DFT results

## AgAu4In (P-6m2)
TPSS results
remark: doubtful: it includes the strain energy of another functional's geometry
formation energy: 0.0 eV per atom

## Ge (Cmcm)
GGA-PBEsol results
lowest optical phonon at the zone centre (negative if imaginary): 30.56 cm⁻¹

## ordered Ga0.5Al0.5N (Pm), ε_biax = -1.5% in the (100) plane
GGA-PBEsol results
volume: 9 Å³ per atom

## MgZnAsI (P3m1)
GGA-PBEsol results
lattice constant a: 4.392 Å
lattice constant c: 7.033 Å
density: 4.120 g/cm³
mean distance to the nearest neighbour: 2.515 Å

## HfPbCSn (P3m1)
GGA-PBE results
density of states within about 0.2 eV of the Fermi level: 0.664 states/eV per atom

## Mg2CdZnO4 (P3m1)
DFT-LDA results
elastic constant C13: 98.64 GPa
elastic constant C33: 193.6 GPa
elastic constant C44: 30.59 GPa

## PdCo2Si6 (P-3m1)
r²SCAN results
volume: 14 Å³ per atom

## NaRb3H4 (Pmmm)
DFT-LDA results
lowest optical phonon at the zone centre (negative if imaginary): -245.4 cm⁻¹

## TaNbS2Se2, 2D sheet, biaxially strained in plane by +1.6%
GGA-PBE results
work function: 5.0 eV

## GeSi2O6 (C222), ε_biax = +1.2% in the (100) plane
rigid-ion Morse (force field) results
volume: 15 Å³ per atom

## In3BN4 (P3m1)
GGA-PBE results
remark: without LO-TO splitting
highest zone-center phonon frequency: 1146 cm⁻¹

## LiAuTaBr6 (R3)
MS2 results
theoretical band gap: 0.0 eV

## Hf4ZrCN4 (Imm2)
LAK results
theoretical band gap: 0.0 eV

## CrSb2 (Pnn2)
LAK results
density of states within about 0.4 eV of the Fermi level: 0.215 states/eV per atom
largest spin moment on one atom: 3.008 μB
observed: CrSb2 (phase not stated): ordered moment 1.94 μB (for Cr, 4 K, neutron diffraction)

## A15 Nb3Sb
GGA-PBE results
density: 8.948 g/cm³
mean distance to the nearest neighbour: 2.727 Å
lattice constant a: 5.297 Å
mean distance from the Nb site to its 14 nearest neighbours: 3.078 Å
observed: density 8.83 g/cm³ (β-W), a = 5.26 Å (powder)

## SbBAs2 (P-3m1)
r²SCAN+rVV10 results
lowest optical phonon at the zone centre (negative if imaginary): -28.70 cm⁻¹

## ZrFe6Si6 (P6/mmm)
GGA-PBE results
remark: not the ground state
formation energy: -0.5 eV per atom

## H12CrAs4Cl2I (C2/m)
PET-OMat-S (machine-learned potential) results
remark: doubtful: it relaxed to a cell whose proportions differ from the given one's by over 8%
volume: 22 Å³ per atom

## TaW2MoS8 (Pmm2)
DFT-LDA results
density of states within about 0.4 eV of the Fermi level: 0.221 states/eV per atom

## NdSb (I4/mmm)
GGA-PBEsol results
volume: 31 Å³ per atom
observed: NdSb (Fm-3m): volume 31.70 Å³/atom (diffraction)

## HfN (F-43m)
TPSS results
remark: doubtful: it includes the strain energy of another functional's geometry
energy relative to the P63/mmc structure: 298.3 meV/atom

## InBN2 (R3m), at 4 GPa
r²SCAN results
volume: 10 Å³ per atom

## ScBiO3 (R32)
DFT-LDA results
mean electron effective mass: 2.49 electron masses

## NaF2H (R-3m)
GGA-PBE results
density: 2.045 g/cm³
mean distance to the nearest neighbour: 1.450 Å
lattice constant a: 3.541 Å
lattice constant c: 13.91 Å
mean distance from the Na site to its 6 nearest neighbours: 2.356 Å
observed: density 2.14 g/cm³, a = 3.5 Å (F5_1 type)

## Na4Zn2CS2 (P4/mmm)
PET-OMat-S (machine-learned potential) results
remark: doubtful: the cell is unstable against strain in DFT
elastic constant C11: 54.89 GPa
elastic constant C12: 32.42 GPa
elastic constant C13: 8.35 GPa
elastic constant C33: 58.24 GPa
elastic constant C44: 10.60 GPa

## NaLiNi2O3 (P2_12_12_1)
PBE+U results
theoretical gap between filled and empty bands at the mesh's k-points, which can be wider than the band gap (0 if under 0.1 eV): 1.87 eV

## TaNb3As2P2 (Pmm2), under uniaxial strain of +1.2% in the [001] direction
r²SCAN results
longest distance from Ta to its first shell of neighbours: 2.608 Å
mean transverse strain: -0.310 %

## zinc-blende HgSe (F-43m), ε_biax = +0.75% in the (001) plane
PET-OMAD-S (machine-learned potential) results
energy relative to the unstrained cell: 0.325 meV/atom
mean in-plane stress, positive in tension: 0.248 GPa

## Pt4GeV (P-6m2), ε_biax = -2.4% in the (0001) plane
r²SCAN results
strain normal to the (0001) plane: 2.716 %

## LaVO3 (Pm-3m), in the unit cell of NdVO3
TPSS results
theoretical band gap: 0.0 eV
observed: unstrained LaVO3 (Pnma): optical gap 1.0 eV (indirect absorption edge, approximate)

## CaNi4Al8 (I4/mmm)
GGA-PBE results
formation energy: -0.5 eV per atom

## Fe2RuPd2Ni3 (Pmm2)
DFT-LDA results
net magnetic moment: 1.1 μB per atom